Calculated properties

Crystal & Space group & Functional & Result & lab value \\
\hline
RhHfLa & P4/nmm & r2SCAN & R at λ = 450 nm 51 %; R at λ = 550 nm 46 %; R at λ = 633 nm 52 %; R at λ = 650 nm 52 % & - \\
CuYCaS3 & Cmcm & r2SCAN & average QTAIM charge of Ca 1.55 e; average QTAIM charge of Y 1.99 e; average QTAIM charge of Cu 0.37 e; average QTAIM charge of S -1.31 e & - \\
potassium hexabromoiridate(IV) (K2IrBr6) & C2/m & r²SCAN+rVV10 & formation energy per atom -1.08 eV per atom & - \\
Ca3La3B5O15 & P63mc & r2SCAN & rigidity modulus 60.8 GPa; modulus of elasticity in tension 156 GPa; Poisson's ratio 0.28; crystal density 4.50 g/cm³; incompressibility K 120 GPa; elastic anisotropy (universal index) 0.08 & - \\
SnAu4Y & P6/mmm & r2SCAN & formation energy per atom -0.47 eV per atom & - \\
Pd3V & P63/mmc & r2SCAN & electric field gradient (EFG) V_zz at vanadium nuclei -1.02 ×10²¹ V/m²; EFG asymmetry parameter η at the V site 0.00; unsigned quadrupole coupling constant (QCC) of V 1.28 MHz; highest nuclear quadrupole resonance frequency of vanadium 0.274 MHz; electric field gradient (EFG) V_zz at palladium nuclei 4.39 ×10²¹ V/m²; EFG asymmetry parameter η at the Pd site 0.36 & - \\
Nb9Mn4Ge & I4/mcm & r2SCAN & average QTAIM charge of Nb 0.36 e; average QTAIM charge of Mn -0.51 e; average QTAIM charge of Ge -1.15 e & - \\
SiS2-type beryllium chloride & - & r²SCAN+rVV10 & conduction-band effective mass 0.62 m_e & - \\
WC-type VN & P-6m2 & r2SCAN & bare conduction-electron plasma energy E_p 1.62 eV; minimum unscreened plasma energy over polarizations 1.49 eV; ħω of the lowest plasmon 14.17 eV; solar absorptance of an opaque sample 51 %; daylight transmission at 10 nm thickness 18 %; hyperbolic window width 0.00 eV & VN (Fm-3m): plasma energy = 8.04 eV (film, 295 K, Drude-Lorentz fit to published optical spectra) \\
GaAuNbTi & Pmmm & r2SCAN & C_abs/V of a small sphere in water (400–700 nm) 16 μm²/μm³; C_abs/V of a small sphere in water (700–1350 nm) 5.5 μm²/μm³ & - \\
MnN2S2 & P-1 & r²SCAN+rVV10 & m_dh* 1.6 m_e; N_v at 300 K 4.8e+19 per cm³; valence-band separation E_v1 − E_v2 within the VBM spin channel 0.02 eV & - \\
NiHf2N & Cmcm & r2SCAN & Hf 5d electron count per atom (filled states) 2.8; occupied Hf 5d band center relative to the Fermi level -2.99 eV; Ni 3d electron count per atom (filled states) 8.8; occupied Ni 3d band center relative to the Fermi level -2.06 eV; N 2p electron count per atom (filled states) 4.1; occupied N 2p band center relative to the Fermi level -5.41 eV & - \\